Simulation summary

r2SCAN gives KB₄O₆ (No. 147) a calculated smallest direct gap of 3.25 eV.

r2SCAN gives Ba3Sc4O9 (R-3) a calculated smallest direct gap of 4.23 eV.

HSE06 gives Tl₂Nb₄O₁₁ (No. 15) a calculated smallest direct gap of 2.68 eV and a calculated Eg (with SOC) of 2.44 eV.

HSE06 gives ordered Mg₀.₅Zn₀.₅SnAs₂ (No. 82) a calculated smallest direct gap of 0.98 eV.

HSE06 predicts that LiMgZnBeScSe₅ (No. 1) has a calculated smallest direct gap of 2.27 eV.

HSE06 gives NaSc₆RuI₁₂ (No. 148) a calculated smallest direct gap of 1.16 eV.

HSE06 predicts that Lu2UZrO8 (I-4) has a calculated smallest direct gap of 3.87 eV, a density ρ of 9.42 g/cm³ and an E_hull (compound itself excluded from the hull) of 22 meV atom⁻¹.

HSE06 gives Mn₆TiO₈ (No. 225) a calculated smallest direct gap of 3.53 eV, a density ρ of 4.91 g/cm³ and an E_hull (compound itself excluded from the hull) of 47 meV atom⁻¹.

PBE0 gives RbSbO3 (R-3) a calculated smallest direct gap of 5.50 eV and a density ρ of 5.08 g/cm³.

HSEsol gives ordered Sr₀.₅Ca₀.₅SiP₂ (No. 82) a calculated smallest direct gap of 1.99 eV, a calculated Eg (with SOC) of 1.94 eV, a density ρ of 2.94 g/cm³ and an E_hull (compound itself excluded from the hull) of 32 meV atom⁻¹.

HSE06+D3 gives CaAl₂Si₂As₂ (No. 166) a calculated smallest direct gap of 2.12 eV, a calculated Eg (with SOC) of 0.62 eV, a density ρ of 3.33 g/cm³ and an E_hull (compound itself excluded from the hull) of 17 meV atom⁻¹.

PBEsol predicts that Ca₂IrTaO₆ (No. 14) has a calculated smallest direct gap of 1.32 eV.

HSE06 predicts that Gd₂NH₃ (No. 122) has a calculated smallest direct gap of 2.36 eV and a calculated Eg (with SOC) of 2.23 eV.

HSEsol gives OsSeS (Pca21) a calculated smallest direct gap of 1.12 eV, a calculated Eg (with SOC) of 0.63 eV, a density ρ of 10.60 g/cm³ and an E_hull (compound itself excluded from the hull) of 22 meV atom⁻¹.

HSE06 predicts that Mg₃HfTa₆O₂₀ (No. 35) has a calculated smallest direct gap of 4.60 eV, a density ρ of 7.97 g/cm³ and an E_hull (compound itself excluded from the hull) of 12 meV atom⁻¹.

HSE06 predicts that Cs2KNbF6 (I4/mmm) has a calculated smallest direct gap of 2.24 eV.

HSE06 gives ordered LiGa₀.₅Al₀.₅S₂ (No. 82) a calculated smallest direct gap of 4.59 eV, a density ρ of 2.48 g/cm³ and an E_hull (compound itself excluded from the hull) of 2 meV atom⁻¹.

HSE06 predicts that Ag5Au2In5(SO4)12 (P-1) has a calculated smallest direct gap of 2.44 eV, a calculated Eg (with SOC) of 2.26 eV and a density ρ of 3.98 g/cm³.

HSEsol gives CaSnO3 (R-3) a calculated smallest direct gap of 5.22 eV, a calculated Eg (with SOC) of 4.92 eV, a density ρ of 5.27 g/cm³ and an E_hull (compound itself excluded from the hull) of 12 meV atom⁻¹. Experimentally, it has a band gap of 4.4 eV (powder, optical absorption). Experimentally, CaSnO3 (perovskite type, Pnma) has a density of 5.572 g/cm³ (X-ray cell volume).

HSE06 predicts that Cs₃Ga₂AlTe₆ (No. 140) has a calculated smallest direct gap of 2.04 eV.

HSE06 predicts that La2Gd4O9 (C2/m) has a calculated smallest direct gap of 5.43 eV.

HSE06+D3 predicts that CuAlCl₄ (No. 61) has a calculated smallest direct gap of 4.60 eV, a density ρ of 2.71 g/cm³ and an E_hull (compound itself excluded from the hull) of 7 meV atom⁻¹. As measured, CuAlCl4 (P-42c) has an optical gap of 4.39 eV (powder, diffuse reflectance).

HSE06 gives KNbO₃ (No. 2) a calculated smallest direct gap of 5.14 eV.

HSE06 predicts that Li5InTe3 (P-3m1) has a calculated smallest direct gap of 1.95 eV and a calculated Eg (with SOC) of 0.82 eV.

HSE06 predicts that GdY6ScSi8O28 (P1) has a calculated smallest direct gap of 6.78 eV.

r²SCAN+rVV10 predicts that MgTeO₃ (No. 148) has a calculated smallest direct gap of 4.00 eV.

HSEsol predicts that ZnGa2P4H4 (I-4) has a calculated smallest direct gap of 3.23 eV, a density ρ of 3.14 g/cm³ and an E_hull (compound itself excluded from the hull) of 25 meV atom⁻¹.

HSE06 gives ZnInS₂Cl (No. 82) a calculated smallest direct gap of 3.02 eV, a calculated Eg (with SOC) of 2.99 eV, a density ρ of 3.66 g/cm³ and an E_hull (compound itself excluded from the hull) of 19 meV atom⁻¹.

HSE06 predicts that KNaLa₂Ag(BO₃)₃ (No. 46) has a calculated smallest direct gap of 4.38 eV.

HSE06 predicts that Pr₃Al₃V₂O₁₂ (No. 230) (remark: 4f levels left out) has a calculated smallest direct gap of 3.17 eV.

HSE06 predicts that CsSiTe₂ (No. 12) has a calculated smallest direct gap of 1.82 eV and a calculated Eg (with SOC) of 1.44 eV.

HSE06 predicts that SrCa2CdO4 (R-3m) has a calculated smallest direct gap of 4.15 eV and a calculated Eg (with SOC) of 4.00 eV.